AgBa5Zn4 [#123] was studied in DFT (PBEsol), where its elastic stiffness constant C33 equals 38.52 GPa, its elastic stiffness constant C44 equals 18.61 GPa, its VRH Poisson's ratio equals 0.252, its isotropic aggregate VP equals 2.857 km/s, its transverse elastic wave velocity in the polycrystal equals 1.645 km/s and its Debye temperature from elastic constants equals 171.8 K.

Co2Mn [#140] was studied in MACE-MPA-0 (machine-learned potential), where its ΔEf equals 0.27 eV atom⁻¹.

Within EAM (force field), Cu4Pd5 [#139] is found to have an elastic stiffness constant C44 of 69.45 GPa, a VRH Poisson's ratio of 0.378, an isotropic aggregate VP of 4.486 km/s, a transverse elastic wave velocity in the polycrystal of 1.988 km/s and a Debye temperature from elastic constants of 279.7 K.

Within HISS, NiCuAl [Imma] (at 4.5 GPa) is found to have a N(E) within ~0.2 eV of EF of 0.338 states/eV per atom.

Within r2SCAN meta-GGA, hcp In [#194] is found to have a V/N of 26.6 Å^3/atom. As measured, In (I4/mmm) has a volume of 26.14 Å³/atom (diffraction).

Within AK13, ordered Mg0.8Zn0.2S [#160] (-1.5% uniaxial deformation along [11-20]) is found to have a conduction-band effective mass of 0.45 mₑ.

Within TASK, ordered MgS0.25Se0.75 [#25] (remark: doubtful) is found to have a conduction-band effective mass of 0.33 mₑ.

MgNa2S4Sn [#111] (with the lattice vectors of MgAg2SnS4) was studied in HSE06 hybrid DFT, where its conduction-band effective mass equals 0.32 mₑ.